First-principles data

- PbZrO<sub>3</sub> (Amm2): PBEsol calculated E<sub>g</sub> (direct) 2.802 eV
- ordered Li<sub>2</sub>Se<sub>0.25</sub>S<sub>0.75</sub> (Pm-3m): LDA calculated E<sub>g</sub> (direct) 2.882 eV
- ordered Ge<sub>1.5</sub>Si<sub>1.5</sub>N<sub>4</sub> (P-6): mBJ calculated E<sub>g</sub> (direct) 4.466 eV
- ordered MgSe<sub>0.25</sub>Te<sub>0.75</sub> (P-4m2): HSE06@PBE calculated E<sub>g</sub> (direct) 2.992 eV
- α-Si3N4 (P31c), -1% biaxial strain in the (0001) plane: HSE06 calculated E<sub>g</sub> (direct) 6.359 eV; vs experimental value: unstrained Si3N4 (P31c): optical gap = 5.6 eV (powder, diffuse reflectance edge)
- SbAgO<sub>3</sub> (Fd-3m): LDA calculated E<sub>g</sub> (direct) 0.258 eV; vs experimental value: band gap = 2.3 eV (powder, spectroscopic ellipsometry)
- InAl<sub>2</sub>P<sub>3</sub> (P3m1): GW (G0W0 from LDA) calculated E<sub>g</sub> (direct) 2.512 eV
- ordered Ga<sub>0.5</sub>Al<sub>0.5</sub>N (R3m), +1% equibiaxial strain in (0001): HSE06@PBE calculated E<sub>g</sub> (direct) 3.699 eV
- CaF<sub>2</sub> (Fm-3m), -1% equibiaxial strain in (001): WC calculated E<sub>g</sub> (direct) 7.614 eV; vs experimental value: unstrained CaF2 (Fm-3m): smallest direct gap = 12.1 eV (far-UV reflectance)
- stannite-type Ag<sub>2</sub>ZnSnS<sub>4</sub>, +0.75% equibiaxial strain in (110): HSE06@PBE calculated E<sub>g</sub> (direct) 1.197 eV
- ordered GaSe<sub>0.25</sub>S<sub>0.75</sub> (P3m1), +0.75% equibiaxial strain in (0001): PBE0@PBE calculated E<sub>g</sub> (direct) 2.671 eV
- ZrO2 (Pca21), -1% biaxial strain in the (001) plane: HSE06@PBE calculated E<sub>g</sub> (direct) 5.993 eV; vs experimental value: unstrained ZrO2 (monoclinic, P21/c): smallest direct gap = 5.3 eV (electron energy loss spectroscopy)
- InGaAlP<sub>3</sub> (P3m1): GW (G0W0 from PBEsol) calculated E<sub>g</sub> (direct) 1.661 eV
- SnGeSiN<sub>4</sub> (Pm): HSE06@PBE calculated E<sub>g</sub> (direct) 2.859 eV
- ordered Sc<sub>0.5</sub>Al<sub>0.5</sub>N (R-3m): HSE06 calculated E<sub>g</sub> (direct) 3.921 eV
- rhombohedral BaTiO<sub>3</sub> (R3m), uniaxial strain ∥ [0001]: +2%: PBE calculated E<sub>g</sub> (direct) 3.219 eV; vs experimental value: unstrained BaTiO3 (P4mm): smallest direct gap = 3.05 eV (298 K, optical absorption)
- GeSb<sub>2</sub>Se<sub>2</sub>Te<sub>2</sub> (R3m): rev-vdW-DF2 (remark: doubtful: the gap is so narrow that the bands may be crossed or inverted) calculated E<sub>g</sub> (direct) 0.100 eV
- GeZrO<sub>4</sub> (P-4m2): PBE0 calculated E<sub>g</sub> (direct) 3.322 eV
- cubic BaZrO<sub>3</sub>, uniaxial strain ∥ [111]: -1%: HSE06@PBE calculated E<sub>g</sub> (direct) 5.162 eV; vs experimental value: unstrained BaZrO3 (cubic perovskite, Pm-3m): smallest direct gap = 4.89 eV (UV-visible transmittance)
- ordered Hf<sub>0.6</sub>Zr<sub>0.4</sub>O<sub>2</sub> (I4/mmm), (001) plane strained biaxially by +3%, remaining dimensions unchanged: r2SCAN calculated E<sub>g</sub> (direct) 3.644 eV
- LiBiO<sub>3</sub> (R-3): PBEsol calculated E<sub>g</sub> (direct) 1.467 eV; vs experimental value: LiBiO3 (Pccn): band gap = 1.63 eV
- AlN (P-6m2): PBEsol (remark: doubtful: the gap is so narrow that the bands may be crossed or inverted) calculated E<sub>g</sub> (direct) 1.482 eV; vs experimental value: AlN (F-43m): smallest direct gap = 5.93 eV (film, spectroscopic ellipsometry)
- trigonal Ge<sub>2</sub>Sb<sub>2</sub>Te<sub>5</sub>, -2.4% equibiaxial strain in (0001): GLLB-SC calculated E<sub>g</sub> (direct) 0.651 eV; vs experimental value: unstrained Ge2Sb2Te5 (hexagonal, P-3m1): optical gap = 0.5 eV
- ordered In<sub>0.5</sub>Ga<sub>0.5</sub>S<sub>0.5</sub>Se<sub>0.5</sub>, two-dimensional crystal: HSE06 calculated E<sub>g</sub> (direct) 2.609 eV
- wurtzite BN: HSEsol calculated E<sub>g</sub> (direct) 9.840 eV; vs experimental value: BN (hexagonal (layered), P63/mmc): smallest direct gap = 6.42 eV (film, 300 K, photocurrent excitation spectroscopy)
- ordered Zr<sub>0.75</sub>Hf<sub>0.25</sub>O<sub>2</sub> (P4/mmm), 4.5 GPa: r2SCAN+SOC calculated E<sub>g</sub> (direct) 3.970 eV
- Cd<sub>3</sub>SeTe<sub>2</sub> (Imm2): PBEsol0 calculated E<sub>g</sub> (direct) 2.003 eV
- ScGaO3 (Cm): optB88-vdW calculated E<sub>g</sub> (direct) 2.951 eV
- Lu2GaAlO6 (R3): PBEsol (remark: doubtful) calculated E<sub>g</sub> (direct) 3.503 eV
- ordered W<sub>0.5</sub>Mo<sub>0.5</sub>Se<sub>0.5</sub>Te<sub>1.5</sub>, two-dimensional crystal: WC calculated E<sub>g</sub> (direct) 1.182 eV
- InAl<sub>2</sub>N<sub>3</sub> (P6<sub>3</sub>mc), shear strain of +1.12% between the [1-100] and [0001] directions: PBEsol calculated E<sub>g</sub> (direct) 1.261 eV
- Li<sub>2</sub>AgAl<sub>3</sub>O<sub>6</sub> (C2/m), (001) plane strained biaxially by -2.4%, remaining dimensions unchanged: PBE calculated E<sub>g</sub> (direct) 3.016 eV